Computed values

Formula	Space group	Case	Method	Remark	Highest phonon wavenumber at q = 0 (without LO–TO splitting) [1/cm]	experiment
stishovite (SiO2)	-	-1.2% uniaxial strain along [110]	DFT (PBEsol)	without LO-TO splitting	940	unstrained SiO2 (P42/mnm): highest zone-centre phonon 966.2 cm⁻¹ (Raman)
cubic HgY	Pm-3m	-	r2SCAN meta-GGA	without LO-TO splitting	98	-
wurtzite SiC	-	-0.75% biaxial strain in the (0001) plane	CHGNet 0.3.0 (machine-learned potential)	without LO-TO splitting	633	unstrained SiC (3-layer polytype, F-43m): highest zone-centre phonon 795 cm⁻¹ (Raman)
hexagonal La2O2S	P-3m1	+2.4% biaxial strain in the (11-20) plane	optB88-vdW	doubtful: the differences between the cells may be largely numerical noise or rounding; without LO-TO splitting	403	-
trigonal SnLi2O2	P-3m1	-	CHGNet 0.3.0 (machine-learned potential)	without LO-TO splitting	517	-
rhombohedral SnCuO3	R32	-	MACE-MPA-0 (machine-learned potential)	without LO-TO splitting	582	-
cubic Cd4Te3Se	P-43m	-3% biaxial strain in the (111) plane	DFT-LDA	without LO-TO splitting	187	-
rhombohedral BiNaS2	R-3m	-	revPBE	without LO-TO splitting	242	-
hexagonal Ni2PAs	P-6m2	+3% biaxial strain in the (0001) plane	DFT (PBEsol)	without LO-TO splitting	339	-
orthorhombic Hf3CaBa2O9	Amm2	-	MACE-MPA-0 (machine-learned potential)	without LO-TO splitting	776	-
cubic Zn2NaKF6	Fm-3m	at 9 GPa	DFT (PBE)	without LO-TO splitting	608	-
fluorite CaF2	-	-	DFT-LDA	without LO-TO splitting	339	highest zone-centre phonon 320 cm⁻¹ (fluorite, Raman spectroscopy)
monoclinic Sn11Ga	Cm	-	MACE-MPA-0 (machine-learned potential)	without LO-TO splitting	127	-
rhombohedral PtRh	R-3m	+1.6% biaxial strain in the (0001) plane, other dimensions held	PET-MAD-S 1.6 (machine-learned potential)	without LO-TO splitting	214	-
cubic GaSb	-	+2.4% biaxial strain in the (110) plane	MACE-MPA-0+D3(BJ) (machine-learned potential)	without LO-TO splitting	202	GaSb (F-43m): highest zone-centre phonon 226 cm⁻¹ (by Raman scattering, on a bulk sample)
cubic Co2Sc	Fd-3m	-	SevenNet-l3i5 (machine-learned potential)	without LO-TO splitting	257	-
rhombohedral GaInPSb	R3m	-	MACE-MPA-0 (machine-learned potential)	without LO-TO splitting	318	-
rhombohedral Pb2Fe3	R-3m	-	PET-OMat-S (machine-learned potential)	without LO-TO splitting	218	-
tetragonal GaIn2PSb2	I-4m2	+2% uniaxial strain along [001]	r2SCAN meta-GGA	without LO-TO splitting	288	-
monoclinic SnGeS2Se2	Pm	+2.4% uniaxial strain along [001], other dimensions held	PBE+D3(BJ)	without LO-TO splitting	320	-
Sc2InN3	P-3m1	+3% biaxial strain in the (0001) plane	DFT-LDA	without LO-TO splitting	594	-
HfO2	P42/nmc	-	PBEsol+SOC	without LO-TO splitting	664	HfO2 (P21/c): highest zone-centre phonon 773 cm⁻¹ (Raman scattering)
rhombohedral Ga2O3	R-3	-	DFT (PBEsol)	without LO-TO splitting	662	Ga2O3 (monoclinic beta, C2/m): highest zone-centre phonon 766.7 cm⁻¹ (single crystal, 300 K, Raman scattering)
vacancy-ordered double perovskite SnCs2I6	-	-	PET-MAD-S 1.6+D3(BJ) (machine-learned potential)	without LO-TO splitting	161	-
Cd6S3SeTe2	Pmm2	-	Stillinger-Weber (force field)	without LO-TO splitting	372	-
rhombohedral ZnCdSeTe	R3m	+1.2% biaxial strain in the (10-10) plane	DFT (PBE)	without LO-TO splitting	167	-
trigonal CoN2	P-3m1	on the lattice of CoO2	vdW-DF-cx	without LO-TO splitting	484	-
trigonal AlGaBAs3	P3m1	+1.6% biaxial strain in the (0001) plane	r2SCAN meta-GGA	without LO-TO splitting	630	-
PtSSe	-	2D form, -0.8% biaxial strain in its plane	GFN1-xTB (tight binding)	without LO-TO splitting	301	-
MgMnSeTe	Pmm2	-	PET-OMat-S (machine-learned potential)	not the ground state; without LO-TO splitting	258	-
MoPt2-type Ni2V	-	+2% uniaxial strain along [100]	MEAM (force field)	without LO-TO splitting	399	-
monoclinic WSi3O8	C2	-	MACE-MPA-0 (machine-learned potential)	without LO-TO splitting	1114	-